Calculated properties

When ZnSnO3 (R3c) is measured, the band gap is 3.4 eV. zinc tin trioxide (R3c) was studied in vdW-DF-cx, where its computed width of the largest electronic gap close to E_F equals 1.032 eV and its computed HOMO-LUMO gap equals 1.032 eV.
In experiments on unstrained GaN (hexagonal, P63mc), the band gap is 3.5 eV (0 K). Within HSE06 hybrid DFT, gallium mononitride (I-4m2) (ε_biaxial = -2.4%, strain plane (001)) is found to have a computed width of the largest electronic gap close to E_F of 3.090 eV and a computed HOMO-LUMO gap of 3.090 eV.
Within HSE06 hybrid DFT, a Fe-for-Zn substitution (site 2 of 5) in CdZn5O6 (P3m1) (1 out of 20) (remark: doubtful: the moment doesn't fit the electron count, so bands are partly filled on this k-mesh) is found to have a computed width of the largest electronic gap close to E_F of 1.401 eV, a computed HOMO-LUMO gap of 0.000 eV, a net spin magnetic moment per cell of 4.5 μ_B and a maximum spin magnetic moment on a single atom of 3.660 μ_B.
In the lab, Tl2O3 (Ia-3) shows a band gap of 1.4 eV. corundum-type dithallium trioxide was studied in revPBE, where its computed width of the largest electronic gap close to E_F equals 0.254 eV and its computed HOMO-LUMO gap equals 0.000 eV.
Within HSE06 hybrid DFT, a neutral Al-on-In antisite in InAlAsSb (R3m) (28-atom cell) is found to have a computed width of the largest electronic gap close to E_F of 0.886 eV and a computed HOMO-LUMO gap of 0.886 eV.
Experiment gives LaNbO4 (monoclinic fergusonite, C2/c) a band gap of 4.35 eV (powder, UV-vis diffuse reflectance). tetragonal lanthanum orthoniobate was studied in DFT (PBE), where its computed width of the largest electronic gap close to E_F equals 4.156 eV and its computed HOMO-LUMO gap equals 4.156 eV.
aluminium trichloride (R-3c) was studied in HSE06@PBE, where its computed width of the largest electronic gap close to E_F equals 4.509 eV and its computed HOMO-LUMO gap equals 4.509 eV.
Sn substituting for Ga in a sheet of GaS (1 in 18) was studied in HSE03, where its computed width of the largest electronic gap close to E_F equals 1.911 eV, its computed HOMO-LUMO gap equals 0.335 eV and its maximum spin magnetic moment on a single atom equals 0.162 μ_B.
In the lab, undoped CdIn2S4 (Fd-3m) shows a band gap of 2.28 eV (300 K, indirect, absorption). Se substituting for S in CdIn2S4 (I41/amd) (1 in 16) was studied in HSE06@PBE, where its computed width of the largest electronic gap close to E_F equals 1.714 eV and its computed HOMO-LUMO gap equals 1.714 eV.
A neutral O self-interstitial in TiSi3O8 (P2/m) (cell size N_atoms = 48) was studied in HSE06+D3(BJ)-ATM, where its computed width of the largest electronic gap close to E_F equals 2.857 eV and its computed HOMO-LUMO gap equals 2.857 eV.
Within PBE+D4, a neutral vacant Mg site in MgZn2S2Se (P3m1) (cell size N_atoms = 24) is found to have a computed width of the largest electronic gap close to E_F of 1.860 eV and a computed HOMO-LUMO gap of 0.000 eV.
Within HSE06 hybrid DFT, a neutral O vacancy (next to 1 Si and 2 Sn) in SnSiO4 (Cmmm) (under +2% of biaxial strain in the (001) plane ({001} on the underlying tetragonal axes), 24-atom cell) is found to have a computed width of the largest electronic gap close to E_F of 3.385 eV and a computed HOMO-LUMO gap of 3.385 eV.
Experiment gives WO3 (P21/c) a band gap of 2.7 eV (n-type). A neutral vacant O site in cubic tungstia (cell size N_atoms = 32) was studied in r2SCAN meta-GGA, where its computed width of the largest electronic gap close to E_F equals 0.807 eV and its computed HOMO-LUMO gap equals 0.000 eV.
Within DFT-LDA, a Pb-for-In substitution (site 1 of 3) in ScInN2 (P3m1) (1 out of 9) is found to have a computed width of the largest electronic gap close to E_F of 0.495 eV and a computed HOMO-LUMO gap of 0.000 eV.
A neutral Hf vacancy (site 1 of 2) in AlHf2VO8 (I-4) (24-atom cell) was studied in PBE0, where its computed width of the largest electronic gap close to E_F equals 1.144 eV, its computed HOMO-LUMO gap equals 0.000 eV, its net spin magnetic moment per cell equals 4 μ_B and its maximum spin magnetic moment on a single atom equals 0.705 μ_B.
As measured, ZnS (P63mc) has a band gap of 3.84 eV (6H). 6H-zinc monosulfide (P6_3mc) was studied in r2SCAN meta-GGA, where its computed width of the largest electronic gap close to E_F equals 2.766 eV and its computed HOMO-LUMO gap equals 2.766 eV.